First-principles data

| Compound | Space group | Method | Remark | Formation energy [eV/atom] | experimental value |
|---|---|---|---|---|---|
| Ni$_2$CuSn | Pmmm, no. 47 | optB86b-vdW | doubtful: it includes the strain energy of another functional's geometry | -0.12 | - |
| Sb$_2$Se$_3$ | P2$_1$/m, no. 11 | DFT (r2SCAN) | - | -0.24 | Sb2Se3 (Pnma): formation enthalpy = -128 kJ/mol (at 298.15 K, by direct synthesis calorimetry) |
| Sr$_2$Ir | Fm-3m, no. 225 | DFT-PBEsol | - | -0.02 | - |
| Sr3CaZr4O12 | P-42m | MACE-MPA-0+D3(BJ) (machine-learned potential) | - | -3.47 | - |
| Hf$_2$FeCo$_4$Ni$_2$ | C2, no. 5 | DFT (r2SCAN) | - | -0.27 | - |
| CuRu$_5$Pt$_2$Zn$_2$ | C2, no. 5 | DFT (r2SCAN) | - | 0.08 | - |
| Mg$_2$CdHgZn$_2$Te$_6$ | C2, no. 5 | AM05 | - | -0.44 | - |
| Ta3MoGa2C2 | P3m1 | DFT-PBEsol | - | -0.49 | - |
| Ti$_3$Co$_2$Ga$_3$ | P-62m, no. 189 | DFT (r2SCAN) | - | -0.48 | - |
| In$_3$AlAs$_2$Sb$_2$ | R3m, no. 160 | SevenNet-l3i5+D3(BJ) (machine-learned potential) | - | -0.10 | - |
| monoclinic AlNbO$_4$ | - | AM05 | doubtful: it includes the strain energy of another functional's geometry | -2.92 | - |
| Pb$_2$CdS$_2$Se | P1, no. 1 | optB88-vdW | doubtful: it includes the strain energy of another functional's geometry | -0.68 | - |
| Cs$_3$Ag$_2$Cl$_3$I$_2$ | I4/mmm, no. 139 | hybrid DFT (HSE06) | - | -1.37 | - |
| InGa$_4$BAs$_6$ | Pm, no. 6 | DFT (LDA) | - | -0.14 | - |
| La$_2$Zn$_3$Ga$_2$ | C2/m, no. 12 | optB86b-vdW | doubtful: it includes the strain energy of another functional's geometry | -0.48 | - |
| Nb4Co3 | P6/mmm | RPA@r²SCAN | - | -0.11 | - |
| Ti$_2$TaNbO$_8$ | Immm, no. 71 | DFT (r2SCAN) | - | -3.09 | - |
| BaCaZnBi2 | Cmc21 | DFT (r2SCAN) | - | -0.88 | - |
| Sr2AgPdNi2Au6 | C2 | WC | doubtful: it includes the strain energy of another functional's geometry | -0.35 | - |
| CrGe2F6 | P-1 | hybrid DFT (HSE06) | doubtful: it includes the strain energy of another functional's geometry | -2.34 | - |
| Rb$_2$SnBrCl$_5$ | I4mm, no. 107 | DFT (r2SCAN) | - | -1.72 | - |
| Sr$_2$Ni$_2$Pd$_4$Sn | C2, no. 5 | PET-OMat-S (machine-learned potential) | - | -0.38 | - |
| HfTiNi2 | P21/m | r²SCAN+rVV10 | - | -0.45 | - |
| Pd$_3$AgTe | P2$_1$/m, no. 11 | DFT-PBEsol | - | -0.21 | - |